First-principles data

NaBaAgSnTeS₃ (P1, triclinic)
functional: r2SCAN
remark: doubtful: the cell and its end members may not have kept one structure
E_mix (ref. NaBaAgSnS₄ and NaBaAgSnTe₄, both I-4): 16.86 meV per atom

Ba₂AgAs (R-3m, rhombohedral)
functional: r2SCAN
single-crystal elastic constant C13: 15.66 GPa
single-crystal elastic constant C33: 26.28 GPa
single-crystal elastic constant C44: 15.03 GPa
Hill-averaged Poisson ratio: 0.264
longitudinal wave speed c_L in a polycrystal: 2.844 km s⁻¹
v_t (polycrystal): 1.611 km s⁻¹

C15 TiCo₂
functional: HSE06
remark: without LO-TO splitting
highest optical phonon frequency at Γ: 388 cm-1

Zr2MoAu (P4/mmm)
functional: r²SCAN+SOC
formation energy: -0.39 eV/atom

NaLiTe (F-43m, cubic)
functional: AM05
m_e*: 0.24 mₑ

Ga₂Sc₃N₅ (R3m, rhombohedral)
functional: r2SCAN
total (electronic + ionic) dielectric constant: 11.9

CsRb₃AuICl₂ (Pm, monoclinic)
functional: r2SCAN
formation energy: -1.63 eV/atom

LaCoZnGa₂ (I-4m2, tetragonal)
functional: PBEsol
theoretical band gap: 0.00 eV

Mn₂PtNi₉ (P-3m1, trigonal)
functional: optB88-vdW
DOS within ~0.4 eV of E_F: 1.298 states/eV per atom
near-E_F spin polarization: -17.84 %
largest local magnetic moment (spin contribution): 3.334 μB

Ga2Te2BrI (Cm), on the lattice of Al2Te2BrI
functional: r²SCAN+D3(BJ)
theoretical lowest direct bandgap: 1.254 eV

Ca₅B₃O₉F (Cm, monoclinic), +1.5% uniaxial strain along [010]
functional: PBEsol
total (electronic + ionic) dielectric constant: 11.7

rubidium hexafluorotantalate (Fm-3m, cubic)
functional: LDA
formation energy: -3.52 eV/atom

BaSe3 (Pc)
functional: PET-OMAD-S (machine-learned potential)
remark: doubtful
formation energy: -1.02 eV/atom

Sc₂Ag₃ (I4/mmm, tetragonal)
functional: r²SCAN-L
DOS within ~0.4 eV of E_F: 0.715 states/eV per atom

Ag₃AlGa₂Se₆ (P31m, trigonal)
functional: PBEsol
compression modulus: 70 GPa

FrCsAgAlCl₆ (F-43m, cubic)
functional: PET-MAD-S 1.6 (machine-learned potential)
formation energy: -1.82 eV/atom

C2HgN2 (I-42d), at 1.5 GPa
functional: r²SCAN+rVV10
average volume per atom: 17.9 A^3/atom
experimental value: C2HgN2 (I-42d) at ambient pressure: volume 20.64 Å³/atom (diffraction)

PdAu₃N (Pm-3m, cubic)
functional: r2SCAN
λ_e-ph: 0.290
electron mean free path λ (300 K): 8.229 nm

L10 NiFe (P4/mmm), +2.4% shear strain between [001] and [100]
functional: PBEsol
net magnetization: 1.61 Bohr magnetons per atom
experimental value: unstrained Fe0.5Ni0.5 (alloy, Fm-3m): saturation moment per atom 1.56 μB (single crystal, 300 K, disordered, volume magnetization)

zinc-blende AlAs (F-43m), +4.5% shear strain between [001] and [110]
functional: PET-MAD-S 1.6 (machine-learned potential)
strain energy E_s: 7.540 meV per atom
shear stress component: 2.366 GPa

Ti₃MoC₄ (R-3m, rhombohedral)
functional: PBEsol
lowest Γ-point phonon frequency excluding acoustic modes (imaginary reported as negative): 128.4 cm-1
phonon contribution to the basal-plane electrical resistivity at room temperature: 39.42 μΩ-cm
phonon-limited resistivity along the c axis at room temperature: 33.90 μΩ-cm
λ_e-ph: 0.725
electron mean free path λ (300 K): 5.717 nm

CaAs₂ (P2₁/m, monoclinic)
functional: PBEsol
compression modulus: 50 GPa

NaCd₂ScSe₃S (Cm, monoclinic)
functional: PBEsol
total (electronic + ionic) dielectric constant: 9.3

K₂WOCl₅ (I4mm, tetragonal), on the lattice of Rb2WOCl5
functional: HSEsol
theoretical band gap: 0.00 eV